Computed values

In experiments on unstrained Ag2V4O11 (C2/m), the volume is 12.13 Å³/atom (diffraction).
Q: What does MACE-MPA-0 (machine-learned potential) give for epsilon-Ag2V4O11 (space group C2/m) (+1.5% uniaxial strain along [001])?
A: The atomic volume is 13.0 Å^3/atom.

Q: What does PBE+U give for silver cobaltite (AgCoO2) (space group R-3m, no. 166)?
A: The atomic volume is 11.2 Å^3/atom.